DFT results

DD-PBE0 predicts that La2CN2O2 in P-3m1, trigonal has a theoretical band gap of 5.8 eV. B3LYP gives Na2CaSnSTe3 in Cm, monoclinic a theoretical band gap of 2.2 eV. DFT-r2SCAN predicts that Cd4ZnSTe4 in Cm, monoclinic has a theoretical band gap of 1.1 eV. r2SCAN+rVV10 predicts that CaTiB4 (calcium titanium boride) in P6/mmm, hexagonal has a theoretical band gap of 0.0 eV. HSE12 predicts that CaGa3Al4 intermetallic in P4/mmm, tetragonal (cell parameters taken from SrGa3Al4) has a theoretical band gap of 0.0 eV. DFT-PBEsol predicts that Al5N2AsSb2 in R3m, rhombohedral has a theoretical band gap of 0.0 eV. r2SCAN+D3(BJ) predicts that HfZrGe2O8 in I-4m2, tetragonal has a theoretical band gap of 5.1 eV. When Zn2VN3 (alloy, P63mc) is measured, the band gap is 2.15 eV (film, optical transmittance edge). DFT-HSE06 gives Zn2VN3 (zinc vanadium nitride) in Cmc2_1, orthorhombic (cell parameters taken from Zn2TaN3) a theoretical band gap of 2.3 eV. HSE03 gives GaAl3P2Bi2 in R3m, rhombohedral (ε_biax = +1.5% in the (0001) plane, all other strains zero) a theoretical band gap of 0.0 eV. GW (G0W0 from HSE06) gives AlScIn2N4 (aluminum scandium indium nitride) in Cmmm, orthorhombic a theoretical band gap of 2.2 eV. DFT-PBEsol predicts that In3Ga3As4Sb2 in P3m1, trigonal has a theoretical band gap of 0.0 eV. GW (G0W0 from PBEsol) predicts that Ca6S5Se in C2/m, monoclinic (uniaxial strain ε = -1% along [100]) has a theoretical band gap of 3.9 eV. r2SCAN+D3(BJ)-ATM+SOC predicts that HfZrS2Te2 in Cm (+2% biaxial strain in the (100) plane, other dimensions held) has a theoretical band gap of 0.2 eV. HSE12s+SOC predicts that LaScPtSi2 (lanthanum scandium platinum silicide) in I-4m2, tetragonal has a theoretical band gap of 0.0 eV. DFT (LDA) gives In2AlGaSSe3 in Cm a theoretical band gap of 0.9 eV. In the lab, unstrained SnSe (orthorhombic Pnma layered) shows a band gap of 0.86 eV (300 K, earlier reports). DFT-HSE06 predicts that SnSe (tin selenide) in P6_3mc, hexagonal (cell parameters taken from GeSe) has a theoretical band gap of 0.0 eV. DFT-r2SCAN gives CrRu2Ga intermetallic in Fm-3m, cubic a theoretical band gap of 0.0 eV. optB88-vdW predicts that ZrTiSi (zirconium titanium silicide) in I4/mmm, tetragonal has a theoretical band gap of 0.0 eV. evGW0@r2SCAN gives Li2ScTlS2Se2 in P1, triclinic (uniaxial [010] strain of -2.25%, laterally clamped) a theoretical band gap of 3.3 eV. AM05 predicts that Sr2CdO3 (strontium cadmium oxide) in Imm2, orthorhombic (+1.6% (001) biaxial strain) has a theoretical band gap of 1.5 eV. DFT-HSE06 gives In4AlP4Sb in Imm2, orthorhombic a theoretical band gap of 1.0 eV. DFT-HSE06 gives RbCuSe (rubidium copper selenide) in P6_3/mmc, hexagonal (cell parameters taken from KCuSe) a theoretical band gap of 1.6 eV. DFT-PBEsol gives BaSrTiNbO6 in F-43m (on the lattice of BaSrZrNbO6) a theoretical band gap of 0.0 eV. Experimentally, Cu2ZnGeS4 (I-42m) has a band gap of 2.25 eV (stannite, 300 K, direct). rev-vdW-DF2 gives stannite Cu2ZnGeS4 (remark: doubtful: the gap is so narrow that the bands may be crossed or inverted) a theoretical band gap of 0.1 eV.